First-principles data

Cu2 P8 Si1 Sn3 Zn2 in C2, no. 5 by DFT-r2SCAN → volume 20.8 Å³ per atom
Ti2Nb2C3N in R-3m by DFT-r2SCAN → volume 10.6 Å³ per atom
AlB2-type TaB2 in P6/mmm by DFT-PBEsol → volume 9.0 Å³ per atom [observed: volume 8.93 Å³/atom (diffraction)]
rubidium perrhenate in I4₁/a, no. 88 by AM05 → volume 19.9 Å³ per atom